Computed values

CaCu2SiSe4 in I-42m by evGW0@r2SCAN (remark: doubtful: the k-mesh, or the interpolation on it, may be too coarse) -> calculated smallest direct gap 2.178 eV
chalcopyrite ZnSiAs2 in I-42d, at 2 GPa by HSE06 -> calculated smallest direct gap 1.736 eV [measured: ZnSiAs2 (chalcopyrite, I-42d) at ambient pressure: smallest direct gap = 2.13 eV (298 K)]
MgHg3SeTe3 in R3m by B3PW91 -> calculated smallest direct gap 0.993 eV
BeZn4Se3Te2 in Imm2, No. 44, -1.5% [010] uniaxial strain by RS-DDH -> calculated smallest direct gap 2.324 eV
ScNbO4 in P2_1/c, No. 14 by RS-DDH -> calculated smallest direct gap 3.766 eV [measured: ScNbO4 (monoclinic wolframite-type, P2/c): band gap = 4.8 eV (powder, UV-vis diffuse reflectance)]
ZnSe in P6_3mc, No. 186 by HSE06 -> calculated smallest direct gap 2.450 eV [measured: ZnSe (zincblende, F-43m): band gap = 2.7 eV (298 K)]
RbCd3ZnPAs2 in Pmm2, No. 25 by HSE06 -> calculated smallest direct gap 0.832 eV, harmonic mean of the directional hole effective masses 0.297 m_e
ordered Sn0.8Ge0.2Se0.2Te0.8 in R3m, No. 160 by HSE12 -> calculated smallest direct gap 0.702 eV
AgMgInS3 in Cm, No. 8 by HSE06 -> calculated smallest direct gap 1.807 eV
BaWSe4 in I4_1/amd, No. 141, (001)-plane biaxial strain: +1% by DD-RSH-CAM -> calculated smallest direct gap 2.332 eV
BiSbTe3 in P2_1/m, No. 11 by optB88-vdW -> calculated smallest direct gap 0.674 eV
Cd2Sc3InO8 in R-3m, No. 166, -3.6% equibiaxial strain in (0001), other strain components zero by revM11 -> calculated smallest direct gap 10.08 eV
ZrCuIn in F-43m, No. 216 by SCAN (remark: doubtful: the gap is so narrow that the bands may be crossed or inverted) -> calculated smallest direct gap 0.128 eV
KTlBa2Br6 in R3, No. 146 by SOGGA11-X -> calculated smallest direct gap 6.554 eV
SrLuAuS3 in Cmcm, No. 63 by DD-r2SCANH+SOC -> calculated smallest direct gap 2.953 eV
ordered Cd0.6Hg0.4S0.4Te0.6 in Imm2, No. 44 by PBE0-1/3 -> calculated smallest direct gap 1.690 eV